Computed values

Within DFT-r2SCAN, LaCoSi3 (I4mm) is found to have a cell volume per atom of 16.7 Å^3/atom. Within HSEsol, chalcopyrite AgAlTe2 is found to have a cell volume per atom of 29.8 Å^3/atom. In experiments on it, the volume is 29.31 Å³/atom (diffraction).